Simulation summary

DFT (LDA) gives W3Mo3B2P2 [Amm2] (+1% biaxial strain in the (001) plane) a near-Fermi-level density of states (DOS, window half-width ≈ 0.2 eV) of 0.537 states/eV per atom, a strain energy per atom of 3.401 meV per atom and an average of the two in-plane principal stresses (tension taken as positive) of 4.441 GPa.
SevenNet-0 (machine-learned potential) predicts that tetragonal C1 N2 Se1 Sr6 [P4/mmm] has a ΔE_f of -0.35 eV atom⁻¹.
DFT (r2SCAN) gives monoclinic Ge1 Ru2 Si1 [P21/m] a near-Fermi-level density of states (DOS, window half-width ≈ 0.2 eV) of 0.653 states/eV per atom.
DFT (PBEsol) gives orthorhombic Al3 As2 Sb1 [Imm2] (+2.4% strain applied along the [100] axis) (remark: without LO-TO splitting) a maximum zone-center phonon frequency (no LO-TO splitting) of 348 1/cm.
PBEsol+SOC gives PbSi3C4 [P3m1] a hole eff. mass (directional harmonic avg.) of 0.661 m_0.
GLLB-SC gives tetragonal titanium(IV) oxide [P42/nmc] a calculated E_g^dir of 4.564 eV. Experimentally, TiO2 (anatase, I41/amd) has a smallest direct gap of 3.98 eV (experiment quoted from earlier work).
DFT (LDA) gives cubic indium metal [Fm-3m] a cell volume per atom of 24.4 A^3/atom. When In (I4/mmm) is measured, the volume is 26.14 Å³/atom (diffraction).
DFT (PBE) predicts that tetragonal O6 Ru2 Sn1 Sr1 [P4/mmm] (8 GPa) (remark: doubtful: the k-mesh, or the interpolation on it, may be too coarse) has a near-Fermi-level density of states (DOS, window half-width ≈ 0.2 eV) of 0.876 states/eV per atom.
DFT (PBEsol) predicts that tetragonal Mg1 Si8 Ti11 [P4/m] (biaxially strained by -0.8% in the (001) plane) has a near-Fermi-level density of states (DOS, window half-width ≈ 0.4 eV) of 0.752 states/eV per atom.
DFT (PBE) predicts that orthorhombic Ba2 I2 O1 [Ibam] (biaxially strained by -2.25% in the (001) plane) has a lattice parameter a of 7.586 Å, a length of lattice vector b of 13.72 Å, a c lattice constant of 6.954 Å, a mass per unit volume of 4.995 g/cm³, a mean nearest-neighbor separation of 2.938 Å and a shortest Ba nearest-neighbour distance of 2.539 Å. When Ba2 I2 O1 (Ibam) is measured, a = 7.472 Å (single crystal, 173 K, single-crystal X-ray diffraction, on the paper's own axes).
DFT (PBEsol) gives monoclinic Al9 Pt2 [P21/c] (biaxially strained by +0.75% in the (001) plane) a near-Fermi-level density of states (DOS, window half-width ≈ 0.4 eV) of 0.277 states/eV per atom and an average of the two in-plane principal stresses (tension taken as positive) of 1.777 GPa.
DFT (PBEsol) gives hexagonal Cl6 Lu1 Y1 [P-6] a CBM effective mass of 1.03 m_0.
PBE+D3(BJ) gives 2H-CuGaO2 [P63/mmc] a structural energy difference relative to the P3m1 form of -302.3 meV per atom.
DFT (r2SCAN) gives monoclinic Cs1 In1 O7 V2 [P2/c] a magnetic moment of 0.00 μ_B/atom.
PBE+D3(BJ) gives WMoSSe3 [Pmn21] (-0.5% biaxial strain in the (010) plane) a longest W bond length in the first coordination shell of 2.528 Å and a relative change in the (010) interplanar spacing of 0.195 %.
BLYP+D3(BJ) predicts that rhombohedral Al1 Ga3 Sb5 Tl1 [R3m] has a ΔE_f of -0.05 eV atom⁻¹.
DFT (PBE) gives orthorhombic Co3 Fe5 Ni2 [Cmmm] a calculated bandgap of 0.00 eV.
CHGNet 0.3.0 (machine-learned potential) gives cubic Mn2 Se4 Zn1 [Fd-3m] (biaxially strained by -0.5% in the (001) plane) a cell volume per atom of 21.8 A^3/atom.
DFT (PBE) gives cubic Ge5 N8 Si1 [F-43m] (biaxially strained by -2% in the (001) plane) (remark: doubtful) a hole eff. mass (directional harmonic avg.) of 0.695 m_0 and a strain energy per atom of 10.97 meV per atom.
DFT (LDA) predicts that monoclinic Cd3 In2 O8 Si1 [Cm] has a lattice parameter a of 17.86 Å, a length of lattice vector b of 3.168 Å, a c lattice constant of 6.342 Å, a mass per unit volume of 6.769 g/cm³, a mean nearest-neighbor separation of 2.003 Å and a ∠(a, c) of the conventional cell of 98.71 deg.
B3LYP gives trigonal Ge1 Si1 [P-3m1] (-3% strain applied along the [0001] axis) a calculated bandgap of 1.37 eV. Experimentally, Si0.5Ge0.5 (alloy, amorphous) has an optical gap of 1.45 eV (film, hydrogenated a-Si,Ge:H, about 50 at.% Ge, glow discharge, Tauc plot).
DFT (PBE) predicts that InGaAsSb [R3m] (-4.5% biaxial strain in the (0001) plane) has a calculated bandgap of 0.00 eV.
PBE+D3(BJ) predicts that orthorhombic bismuth sulphide [Pnma] (+1% strain applied along the [010] axis) has a lattice parameter a of 11.09 Å, a length of lattice vector b of 4.016 Å, a c lattice constant of 10.92 Å, a mass per unit volume of 7.021 g/cm³, a mean nearest-neighbor separation of 2.688 Å and a shortest Bi nearest-neighbour distance of 2.640 Å. When Bi2S3 (Pnma) is measured, a = 11.269, b = 3.972, c = 11.129 Å (diffraction, on the paper's own axes). When unstrained Bi2S3 (bismuthinite, Pnma) is measured, the density is 6.78 g/cm³.
DFT (r2SCAN) gives orthorhombic B4 Fe7 Ni1 [Amm2] (2.5 GPa) a magnetic moment of 1.34 μ_B/atom.
hybrid DFT (HSE06) predicts that tetragonal In1 O6 Sr2 Ta1 [P4/mmm] (keeping the Sr2InVO6 lattice) has a calculated bandgap of 1.50 eV. Experimentally, unstrained In1 O6 Sr2 Ta1 (P21/c) has a band gap of 3.84 eV (powder, diffuse reflectance).
DFT (PBE) gives wurtzite carborundum (initially wurtzite) a calculated bandgap of 2.33 eV. When it is measured, the band gap is 3.3 eV (2H).
DFT (PBE) predicts that orthorhombic Cl2 O1 Sr2 [Cmmm] has a CBM effective mass of 0.55 m_0.
DFT (PBE) predicts that Sr2GeSi2O8 [P4bm] has a CBM effective mass of 0.42 m_0.
PET-OMat-S (machine-learned potential) gives cubic Ga4 Mn1 [Im-3m] a cell volume per atom of 17.7 A^3/atom.
DFT (PBE) predicts that KLaIrO4 [I4mm] has a ΔE_f of -1.81 eV atom⁻¹.
PBE+D3(BJ) gives rhombohedral Al1 Ga3 In3 Sb7 [R3m] (remark: doubtful: it includes the strain energy of another functional's geometry) a ΔE_f of -0.05 eV atom⁻¹.
PBE+D3(BJ) predicts that trigonal tellurium [P3121] (+1.5% (0001) biaxial strain, out-of-plane dimension fixed) (remark: without LO-TO splitting) has a maximum zone-center phonon frequency (no LO-TO splitting) of 127 1/cm. Experimentally, unstrained Te (P3121) has a highest zone-centre phonon of 141.2 cm⁻¹ (powder, Raman).